Ni4GeP (space group Pnma) by r²SCAN -> atomic volume 11.4 Å3/atom
Y3Cu5 (space group Cmcm) by LDA -> atomic volume 17.8 Å3/atom
Zn16Sn15TeO48 (space group R3) by r²SCANh -> atomic volume 11.2 Å3/atom
Li2CaLa2Ta2SiO12 (space group I4_1/acd) by r²SCAN -> atomic volume 12.6 Å3/atom
NaReN2 (space group P63/mmc) by r²SCAN -> atomic volume 10.4 Å3/atom
SrZnBeO3 (space group Cc) by r²SCAN -> atomic volume 11.7 Å3/atom
Pt5Al (space group P-62m) by r²SCAN -> atomic volume 15.0 Å3/atom
hafnon (hafnium(IV) silicate) by r²SCAN -> atomic volume 10.8 Å3/atom [measured: volume 10.73 Å³/atom (diffraction)]